Simulation summary

Within PBEsol, hexagonal antiperovskite NaBa3N is found to have a volume of 41.5 Å³ per atom.

Pb2SSe (R-3m) was studied in PBE, where its volume equals 28.5 Å³ per atom.

Within SCAN, vacancy-ordered double perovskite Cs2PtCl6 (+1% uniaxial strain along [111]) is found to have a volume of 30.1 Å³ per atom. In the lab, unstrained Cs2PtCl6 (Fm-3m) shows a volume of 29.41 Å³/atom (diffraction).

Within PBE+D3(BJ), orthorhombic Ti2W3 (Fmmm, No. 69) (-0.75% biaxial strain in the (010) plane) is found to have a volume of 15.5 Å³ per atom.